{"formula": "IrN2 (iridium pernitride)", "sg": "#58", "xc": "PBEsol", "average volume per atom [Å3/atom]": 9.1}
{"formula": "Ba1 Hf1 Se3", "sg": "#194", "xc": "PET-OMat-S (machine-learned potential)", "average volume per atom [Å3/atom]": 28.9}
{"formula": "Al1 As3 Ni12", "sg": "#123", "xc": "SevenNet-0 (machine-learned potential)", "average volume per atom [Å3/atom]": 11.4}
{"formula": "Ge3Si6C", "sg": "Imm2", "xc": "PET-OMAD-S (machine-learned potential)", "average volume per atom [Å3/atom]": 18.5}
{"formula": "Y4PdAu2Zn", "sg": "R-3m", "case": "-1% uniaxial strain along [11-20]", "xc": "PBEsol", "average volume per atom [Å3/atom]": 21.8}
{"formula": "Br6 Ga1 W1", "sg": "#216", "xc": "PBEsol+SOC", "average volume per atom [Å3/atom]": 31.3}
{"formula": "PbNiC2O6", "sg": "R-3m", "case": "at 5 GPa", "xc": "MACE-MPA-0 (machine-learned potential)", "average volume per atom [Å3/atom]": 11.2}
{"formula": "Ge2 H6 K1 Tl1", "sg": "#6", "xc": "PBEsol", "average volume per atom [Å3/atom]": 15.9}
{"formula": "Cu3 Mg3 P4", "sg": "#215", "xc": "PBEsol", "average volume per atom [Å3/atom]": 17.4}
{"formula": "F1 S1 Sc1", "sg": "#194", "xc": "AM05", "average volume per atom [Å3/atom]": 14.2}
{"formula": "Na1 O5 P1 Ti1", "sg": "#15", "xc": "SevenNet-0+D3(BJ) (machine-learned potential)", "average volume per atom [Å3/atom]": 11.3}
{"formula": "Al4 As5 Bi1 In2", "sg": "#156", "case": "-0.75% (0001) biaxial strain", "xc": "OFR2", "average volume per atom [Å3/atom]": 25.5}
{"formula": "Fe1 Mg1 O2", "sg": "#47", "xc": "SevenNet-l3i5 (machine-learned potential)", "remark": "doubtful", "average volume per atom [Å3/atom]": 9.9}
{"formula": "MnF3 (manganese(III) fluoride)", "sg": "#221", "case": "FM", "measured": "MnF3 (C2/c): volume = 12.55 Å³/atom (diffraction)", "xc": "PBEsol", "average volume per atom [Å3/atom]": 14.2}
{"formula": "La2Ni2Au", "sg": "Cmmm", "xc": "GAM", "average volume per atom [Å3/atom]": 23.0}
{"formula": "Ba2 Br1 P1", "sg": "#166", "xc": "r2SCAN", "average volume per atom [Å3/atom]": 37.6}